Calculated properties

zinc-blende tantalum monocarbide
functional: optB88-vdW
V/N: 14.0 Å³/atom
observed: TaC (Fm-3m): volume 11.04 Å³/atom (diffraction)

Ta$_5$HfN$_6$ in P-6m2
functional: DFT-r2SCAN
density of states N(E) averaged over approximately E$_F$ ± 0.4 eV: 0.192 states/eV per atom

TlSc$_3$ in Pm-3m
functional: SevenNet-l3i5 (machine-learned potential)
VRH shear modulus G: 19.54 GPa
Young's modulus (Voigt–Reuss–Hill average): 53.65 GPa
C11: 84.24 GPa
C12: 63.50 GPa
C44: 29.82 GPa
ν$_{VRH}$: 0.373

ZnMgSe$_2$ in R-3m
functional: DFT-PBEsol
lattice constant a: 3.795 Å
lattice parameter c: 18.59 Å
theoretical density: 5.321 g/cm^3
average distance from each atom to its closest neighbor: 2.665 Å

Pb$_5$C$_3$Ge$_2$ in R3m
functional: MACE-MPA-0 (machine-learned potential)
remark: without LO-TO splitting
ω$_{max}$(Γ): 832 cm⁻¹

Al$_2$TaSc in Pmn2$_1$
functional: LDA (VWN)
theoretical band gap: 0.00 eV

t-zirconium oxide
functional: PBE0@PBE
theoretical band gap: 6.81 eV
observed: band gap 5.8 eV (tetragonal)

CrFeCo2N4 in Cm, -1% biaxial strain in the (001) plane
functional: DFT-r2SCAN
V/N: 9.5 Å³/atom

BST 50/50 in Fm-3m
functional: PBE0
theoretical band gap: 3.95 eV
observed: Ba0.5Sr0.5TiO3 (alloy, Pm-3m): optical gap 3.2 eV (film, spin-coated at 8000 rpm on Si, annealed at 850 C, Tauc plot from reflectance)

RhIrNiAl in R3m
functional: optB88-vdW
V/N: 13.7 Å³/atom

AlGa$_2$InO$_6$ in Cm, under biaxial strain of -1.6% in the (001) plane
functional: DFT-PBE
electron band mass: 0.24 mₑ

ZrTiO$_4$ in R-3m
functional: MACE-MPA-0 (machine-learned potential)
formation energy per atom: -3.17 eV atom⁻¹
observed: ZrTiO4 (alloy, Pbcn): formation enthalpy -2024 kJ/mol (298 K, oxide-melt solution calorimetry)